When SiSn (R3m) (-2% biaxial strain in the (0001) plane) is calculated with PBEsol, the calculated band gap is 0.31 eV.
When WSeTe (P3m1) (-2.4% biaxial strain in the (0001) plane) is calculated with PBE+rVV10L, the energy relative to the unstrained cell is 16.72 meV/atom and the mean in-plane stress, positive in tension is -4.964 GPa.
We ran PBE on LuFe2O4 (C2/m) (-2% biaxial strain in the (001) plane) (remark: doubtful) and found that its density of states within about 0.4 eV of the Fermi level is 0.521 states/eV per atom.
When TiWCP (R3m) (+2.4% biaxial strain in the (10-10) plane) is calculated with PET-MAD-S 1.6 (machine-learned potential), the volume is 13.1 Å³ per atom.
When HgZnSe2 (P3m1) (-1.6% biaxial strain in the (10-10) plane) is calculated with HSE06, the calculated band gap is 0.78 eV.
When Mn₃Co₃Sn₂ (P-4m2) (-0.8% biaxial strain in the (001) plane) is calculated with PBE, the density of states within about 0.2 eV of the Fermi level is 0.965 states/eV per atom, the spin polarisation near the Fermi level is -63.60 % and the largest spin moment on one atom is 3.116 μB.
We ran PET-MAD-S 1.6 (machine-learned potential) on Ca₄Al₆O₁₃ (I-43m) (-1% biaxial strain in the (001) plane) and found that its volume is 14.7 Å³ per atom. When unstrained Ca4Al6O13 (I-43m) is measured, the volume is 15.12 Å³/atom (diffraction).
When TaRuCo₂ (P4/mmm) (+5.4% shear strain between [110] and [001]) is calculated with LDA, the calculated band gap is 0.00 eV.
When a two-dimensional crystal of MoS₂ is calculated with LDA, the electron affinity is 4.16 eV.
When RuPd₂Ir₃Si₃ (Amm2) is calculated with revTPSS, the density of states within about 0.2 eV of the Fermi level is 0.704 states/eV per atom.
We ran PBE on Ta3Ge2Si4 (C2) and found that its density of states within about 0.2 eV of the Fermi level is 0.380 states/eV per atom.
We ran mBJ on NaLaSn₂O₆ (I-42m) (remark: doubtful) and found that its hole mass (harmonic mean over directions) is 2.181 m_e.
We ran SevenNet-l3i5 (machine-learned potential) on Hf₄ZrS₁₀ (C2/m) and found that its energy of formation is -1.33 eV per atom.
We ran MACE-MPA-0+D3(BJ) (machine-learned potential) on ZrSiO₄ (I-4m2) and found that its energy of formation is -3.01 eV per atom. As measured, ZrSiO4 (I41/amd) has a formation enthalpy of -2035 kJ/mol (powder, 298 K, oxide melt solution calorimetry).
We ran GLLB-SC on TiSiO4 (Cmmm) (+1.5% biaxial strain in the (001) plane) and found that its calculated band gap is 2.99 eV.
We ran PBEsol on RbH8ScN4 (P4/n) (on the lattice of RbH8AlN4) and found that its mean electron mass is 0.49 electron masses.
When RhPd2 (C2/m) (-0.75% uniaxial strain along [100]) is calculated with PBE, the density of states within about 0.2 eV of the Fermi level is 2.017 states/eV per atom, the energy relative to the unstrained cell is 0.432 meV/atom and the uniaxial stress, positive in tension is -1.492 GPa.
When In₄PSb₃ (P3m1) (+0.8% biaxial strain in the (0001) plane) is calculated with PBEsol, the strain normal to the (0001) plane is -0.443 %.
We ran PBE+U on hexagonal ZnS and found that its calculated smallest direct gap is 2.429 eV. Measurements on it find a band gap of 3.91 eV (2H, 2 K, gap at Gamma).
When Ge3Si3N8 (R3) is calculated with PBE (remark: doubtful), the hole mass (harmonic mean over directions) is 1.524 m_e.
When Zn₃InAlO₆ (R3m) is calculated with PBEsol, the hole mass (harmonic mean over directions) is 1.065 m_e.
When Mg2HgS2Se (Cm) (on the lattice of Cd2HgS2Se) is calculated with LDA, the mean distance to the nearest neighbour is 2.500 Å and the mean distance from the Mg site to its 4 nearest neighbours is 2.512 Å.
When GeV₂C₂Sn (P3m1) is calculated with PBE, the energy of formation is 0.48 eV per atom.
When forsterite (Mg₂SiO₄) (Pnma) (at 1.5 GPa) is calculated with PBEsol, the longest distance from Mg to its first shell of neighbours is 2.197 Å and the change in volume is -1.156 %.
When NbCoSi (P-62m) is calculated with PET-OMat-S (machine-learned potential), the bulk modulus is 199 GPa.
We ran PBEsol on Sn3Si5 (Pmm2) and found that its elastic Debye temperature is 337.2 K.
When KSn₂Cl₅ (I4/mcm) (at 2 GPa) is calculated with r2SCAN, the hole mass (harmonic mean over directions) is 1.124 m_e.
We ran GFN1-xTB (tight binding) on rock-salt TiN (-1% biaxial strain in the (001) plane) and found that its lowest optical phonon at the zone centre (negative if imaginary) is 263.2 cm⁻¹.
We ran r2SCAN on Al₅YN₆ (P4/mmm) and found that its energy of formation is -1.33 eV per atom.
We ran LDA on TaVSe₅ (I4mm) (at 4 GPa) and found that its density of states within about 0.2 eV of the Fermi level is 0.622 states/eV per atom.
When Mn₂Co₃Ni₃ (Pmm2) (+6.75% shear strain between [100] and [001]) is calculated with PBE, the net moment is 1.11 μB per atom.
We ran PBEsol on Sn₂GePb (Pmm2) and found that its density is 6.469 g/cm³, its mean distance to the nearest neighbour is 2.740 Å, its lattice constant a is 4.508 Å, its lattice constant b is 4.558 Å, its lattice constant c is 6.463 Å and its mean distance from the Pb site to its 4 nearest neighbours is 2.813 Å.